DFT results

r2SCAN+D4 predicts that tetragonal AgHI2 (I4/mcm) (remark: doubtful) has a hole effective mass (harmonic mean over directions) of 1.189 m₀.
DFT (r2SCAN) predicts that orthorhombic Ag4Au2TaNbSe4S4 (Pmm2) has an average distance from Se to its 4 nearest neighbors of 2.591 Å.
GW (G0W0 from r2SCAN) gives monoclinic Ba2Ca2SiGeSe8 (Pm) (on the lattice of Ba2Ca2SiGeS8) a calculated energy band gap of 2.90 eV.
DFT-LDA gives Na3IF2 (P-3m1) an elastic stiffness c33 of 34.90 GPa, an elastic stiffness c44 of 25.18 GPa, a Voigt-Reuss-Hill Poisson ratio ν_VRH of 0.284, a longitudinal wave speed c_L in a polycrystal of 3.947 km s⁻¹, an aggregate shear-wave velocity V_S of 2.166 km s⁻¹ and an elastic Debye temperature θ_D of 278.1 K.
DFT (r2SCAN) gives monoclinic CsKAgSb (cesium potassium silver antimonide) (P2_1/m) (-1.2% biaxial strain in the (001) plane) (remark: without LO-TO splitting) a highest optical phonon frequency at Γ of 192 cm^-1.
hybrid DFT (HSE06) gives trigonal MoSiGe (P3_212) (+1.5% biaxial strain in the (0001) plane) (remark: without LO-TO splitting) a highest optical phonon frequency at Γ of 371 cm^-1.
hybrid DFT (HSE06) predicts that monoclinic CaIn2O4 (calcium indium oxide) (P2_1/m) has a formation energy per atom of -1.95 eV/atom.
hybrid DFT (HSE06) predicts that rhombohedral Li5H4F (R-3m) has a lowest optical-branch frequency at the BZ center (negative for an imaginary mode) of 139.3 cm^-1.
DFT (r2SCAN) gives PtIr (Pmmn) a ρ(300 K) of 9.9 micro-ohm cm.
hybrid DFT (HSE06) gives rhombohedral InGaSc2N4 (indium gallium scandium nitride) (R3m) a calculated energy band gap of 2.35 eV.
DFT (r2SCAN) gives tetragonal Ca-Ag-Sn compound CaAg2Sn (P4/mmm) a mean density of states in a window of roughly ±0.2 eV centred on E_F of 0.405 states/eV per atom, an isotropically averaged Drude plasma energy of 7.051 eV, a ħω_p,ab of 5.982 eV, a Drude plasma energy ħω_p along the c axis of 8.809 eV, a ⟨ρλ⟩ (orientational average) of 10.49 10⁻¹⁶ Ω m² and a (ρλ)_ab of 13.82 10⁻¹⁶ Ω m².
PET-OMat-S (machine-learned potential) predicts that tetragonal Ti-Ta-Nb compound TiTa2Nb5 (I4/mmm) has an elastic stiffness c44 of 13.45 GPa, a Voigt-Reuss-Hill Poisson ratio ν_VRH of 0.444, a longitudinal wave speed c_L in a polycrystal of 4.351 km s⁻¹, an aggregate shear-wave velocity V_S of 1.387 km s⁻¹ and an elastic Debye temperature θ_D of 179.0 K.
DFT (PBEsol) gives B20 MnSi (remark: without LO-TO splitting) a highest optical phonon frequency at Γ of 481 cm^-1. Experimentally, it has a highest zone-centre phonon of 447 cm⁻¹ (single crystal, 288 K, Raman scattering).
HISS+SOC gives La4CuIn3 (Pmm2) (+1% uniaxial strain along [010], other dimensions held) a mean density of states in a window of roughly ±0.2 eV centred on E_F of 0.674 states/eV per atom.
DFT (r2SCAN) predicts that tetragonal GaAl2P3 (gallium aluminum phosphide) (I-4m2) (at 1 GPa) has a lowest optical-branch frequency at the BZ center (negative for an imaginary mode) of 102.7 cm^-1, a κ_l,avg (300 K) of 48.45 W/(m·K), a κ_ph(300 K) perpendicular to the c axis of 54.48 W/(m·K) and a κ_l,avg (300 K, no isotope scattering) of 49.61 W/(m·K).
r2SCAN+SOC gives B5N2As3 (R3m) a calculated energy band gap of 0.00 eV.